DFT results

crystal; symmetry; system; measured; functional; volume [Å3/atom]
rhombohedral ordered Ge0.75Si0.25O2; R-3; (10-10) in-plane biaxial strain of -2%; -; PET-MAD-S 1.6 (machine-learned potential); 8.1
tetragonal O6PbSr2Ti; P4mm; -; -; PBE+rVV10L; 14.7
rhombohedral AlAsInP; R3m; (0001) in-plane biaxial strain of +1%; -; PET-OMat-S (machine-learned potential); 25.3
CdZnS2; P3m1; P3m1 order with 38% unlike pairs; -; PBEsol; 21.9
triclinic Al2As4Ga3InP2; P1; [100] axis strained uniaxially by +1%; -; PET-OMat-S (machine-learned potential); 23.7
wurtzite CdSe; P63mc; -; volume 28.05 Å³/atom (diffraction); PBEsol; 28.0
TmAgGe; P-62m; -; -; MACE-MPA-0 (machine-learned potential); 20.3
monoclinic Hf2Pt2S7Se; Cm; -; -; PBE; 22.0
TiSn3S7Te; R3m; -1.5% biaxial strain in the (0001) plane; -; PET-MAD-S 1.6 (machine-learned potential); 23.6
triclinic Nb2O8TaW; P-1; [010] axis strained uniaxially by -2%; -; PET-OMat-S (machine-learned potential); 12.3
rhombohedral C2Ge3PbSi4; R3m; (0001) in-plane biaxial strain of +1.2%; -; rev-vdW-DF2; 17.9
CaPdCoAs2; I-4m2; -; -; PBE; 18.1
δ-AlHO2; Pmn21; -; volume 7.05 Å³/atom (diffraction); PET-OMat-S+D3(BJ) (machine-learned potential); 7.1
rhombohedral KLiS6Ta2; R3; -; -; PBE; 21.6
wurtzite InN; P63mc; (0001) in-plane biaxial strain of +0.75%; unstrained InN (P63mc): volume 15.39 Å³/atom (diffraction); PBE+D3(BJ); 16.3
Rb2ScAgBr6; Fm-3m; +3% biaxial strain in the (111) plane; -; PET-OMat-S (machine-learned potential); 34.7
YSc2Ga2N5; Imm2; +0.8% uniaxial strain along [001]; -; r2SCAN+D3(BJ); 11.3
monoclinic Hf2N2O; C2/c; -; -; r2SCAN; 12.4
trigonal AlGaIn2N4; P3m1; P3m1 site ordering, fraction of unlike pairs = 40%; -; GFN1-xTB (tight binding); 14.9
orthorhombic Cd3SeTe2; Imm2; pressure: 8 GPa; -; PET-MAD-S 1.6 (machine-learned potential); 28.7
Ga5Al5C6As2; P3m1; +1% biaxial strain in the (0001) plane; -; PET-OMat-S (machine-learned potential); 14.5
orthorhombic FeGeSr; Cmcm; -; -; PBE; 24.3
orthorhombic AuCuSn8; C222; [010] axis strained uniaxially by +0.8%; -; SevenNet-0 (machine-learned potential); 25.5
hexagonal I2PPbY; P-6m2; -; -; rVV10; 42.4
fluorite-type H2V; -; -; volume 6.49 Å³/atom (diffraction); PBEsol; 6.1
trigonal ordered CdS0.5Se0.5; P3m1; -; -; SevenNet-l3i5 (machine-learned potential); 28.1
NaCuO; I4/mmm; -; volume 15.27 Å³/atom (diffraction); MACE-MPA-0 (machine-learned potential); 15.8
orthorhombic O4SiTi; Pmma; (001) in-plane biaxial strain of +2.25%; -; rigid-ion Morse (force field); 20.2
MoRu; P-6m2; -; -; PBE; 14.8
tetragonal MgNd; P4/mmm; (001) in-plane biaxial strain of -2%; unstrained MgNd (Pm-3m): volume 28.96 Å³/atom (diffraction); PBEsol; 28.8
monoclinic AsGa2In4P5; Pm; (100) in-plane biaxial strain of -1%; -; PBE; 24.7
orthorhombic C2Ge2Si3Sn; Pmm2; (001) in-plane biaxial strain of +2.4%; -; r2SCAN; 16.7